MgIr3Si7 (R-3c): theory against experiment

Volume
- calculated, r²SCAN: 14.79 Å³/atom
- experiment: 14.82 Å³/atom (294 K, diffraction)